compound & space group & experimental value & method & remark & enthalpy of formation [eV per atom] \\
\hline
TiZrO4 & Pc & TiZrO4 (orthorhombic alpha-PbO2 type, disordered, Pbcn): formation enthalpy = -2015 kJ/mol, or -3.481 eV/atom (powder, 298 K, oxide-melt solution calorimetry with tabulated oxide enthalpies) & r2SCAN & doubtful: it includes the strain energy of another functional's geometry & -3.57 \\
SrCaHf2O6 & P4/mmm, tetragonal & - & PBEsol & - & -3.41 \\
NaGaSSe & R3m, rhombohedral & - & PBE+D3(BJ) & - & -0.15 \\
Bi2CoNiO6 & P4mm, tetragonal & - & BLYP & doubtful: it includes the strain energy of another functional's geometry & -0.90 \\